DFT results

| Crystal | Space group | experiment | Theory | Atomic volume [Å^3/atom] |
|---|---|---|---|---|
| AgAl | P213 | AgAl (R-3m): volume 17.18 Å³/atom (diffraction) | SevenNet-l3i5 (machine-learned potential) | 17 |